crystal  symmetry  system  method  remark  result  lab value
Al2Mn3La3C2  P-4m2, #115  at 8 gigapascals  DFT (PBEsol)  -  lattice constant a 4.371 Å; lattice constant c 8.989 Å; density 6.377 g/cm³; mean distance to the nearest neighbour 2.272 Å; shortest distance from Mn to its first shell of neighbours 1.785 Å; longest distance from Mn to its first shell of neighbours 2.197 Å  -
CoCrCl6  -  sheet  DFT (PBE)  -  ionization potential 6.27 eV  -
TiSrO3  Pm-3m, #221  keeping the SrNbO3 lattice  DFT (PBE)  -  Poisson's ratio (Hill average) 0.201; longitudinal speed of sound in a polycrystal 6.989 km/s; transverse speed of sound in a polycrystal 4.275 km/s; elastic Debye temperature 591.6 K  TiSrO3 (perovskite, Pm-3m): longitudinal speed of sound 8.03 km/s (isotropic aggregate), transverse speed of sound 4.77 km/s (isotropic aggregate); unstrained TiSrO3 (Pm-3m): Poisson's ratio 0.23; unstrained TiSrO3 (perovskite, cubic, Pm-3m): Debye temperature 689.6 K (298 K, from elastic constants, Hill average of single-crystal constants, ultrasonic pulse)
Nb2TaHf3C6  P-3m1, #164  -1.2% biaxial strain parallel to (11-20)  PET-MAD-S 1.6 (machine-learned potential)  -  energy relative to the unstrained cell 5.541 meV/atom; mean in-plane stress, positive in tension -6.493 GPa  -
Hf4ZrC2N3  Imm2  +1.5% biaxial strain in the (001) plane  DFT (PBE)  -  longest distance from N to its first shell of neighbours 2.339 Å; strain normal to the (001) plane -0.800 %  -
HfZrSi2O8  I-4  -  DFT (LDA)  -  volume 9.4 Å³ per atom  -
Ti3Ba3O8  C2/m, #12  +2% [100] uniaxial strain, lateral dimensions fixed  DFT (PBE)  -  density of states within about 0.4 eV of the Fermi level 0.310 states/eV per atom; spin polarisation near the Fermi level 46.97 %; largest spin moment on one atom 0.528 μB; energy relative to the unstrained cell 3.588 meV/atom; uniaxial stress, positive in tension 4.124 GPa  -
Ti2ZrPb3O9  Cmmm, #65  at 1.5 gigapascals  DFT (r2SCAN)  -  longest distance from Pb to its first shell of neighbours 3.020 Å; change in volume -0.860 %  -
CdCsF2I  Pmmm, #47  keeping the CsPbF2I lattice  HSE06@PBE  -  theoretical smallest direct gap 2.765 eV  -
cubic CoLaO3  -  -  HSEsol  doubtful  largest spin moment on one atom 0.007 μB  -
Sb2Te3  -  sheet  DFT (PBEsol)  -  ionization potential 4.95 eV  -
SnSi2CGe2  I-4m2, #119  +0.8% biaxial strain parallel to (001)  rev-vdW-DF2  doubtful  density of states within about 0.2 eV of the Fermi level 0.300 states/eV per atom  -
β-GaSe  P63/mmc, #194  -  PBE+D3(BJ)  without LO-TO splitting  highest zone-center phonon frequency 304 cm⁻¹  highest zone-centre phonon 306.4 cm⁻¹ (hexagonal layered (beta), single crystal, Raman scattering)
MnO  I-4m2, #119  -  DFT (LDA)  -  net magnetic moment 0.00 μB per atom  -
Cd2PdIn  F-43m  -  DFT (PBEsol)  -  volume 18.8 Å³ per atom  -
AuPd  Fd-3m, #227  -  DFT (r2SCAN)  -  formation energy -0.08 eV per atom  -
Co8NbTaTi2  P3m1, #156  -  DFT (PBE)  -  formation energy -0.25 eV per atom  -
β-Mo2ZrO8  -  -1.5% biaxial strain parallel to (010)  PET-OMat-S (machine-learned potential)  -  energy relative to the unstrained cell 2.715 meV/atom; mean in-plane stress, positive in tension -2.037 GPa  -
MoW2HfO8  P2/m, #10  -  DFT (PBEsol)  -  volume 11.4 Å³ per atom  -
BiIn  P4/nmm, #129  -  DFT (r2SCAN)  -  density of states within about 0.4 eV of the Fermi level 0.303 states/eV per atom  -
PbCdSSe  R3m, #160  -  DFT (PBE)  -  mean electron effective mass 0.52 electron masses  -
WTaSe3Te  P3m1, #156  -  r2SCAN+rVV10  doubtful: it includes the strain energy of another functional's geometry  formation energy -0.61 eV per atom  -
Ge2Si2C  R3m  -1% biaxial strain in the (0001) plane  GFN1-xTB (tight binding)  -  volume 18.2 Å³ per atom  -
ordered Si0.5Ge0.5O2  Cmmm, #65  -  HSE06@PBE  -  theoretical smallest direct gap 5.046 eV  -